First-principles data

Gd2O3 (P63mc, no. 186) by HSE06 => calculated band gap 5.28 eV [observed: Gd2O3 (Ia-3): band gap 5.4 eV (at an unstated temperature)]
Y2ON (I41/amd, no. 141) by r²SCAN+rVV10 => calculated band gap 0.00 eV
HgCd2F6 (P3112) by DD-RSH-CAM with spin-orbit coupling => calculated band gap 6.84 eV
Mg2Be3Te5 (P21, no. 4) by HSE06 => calculated band gap 3.14 eV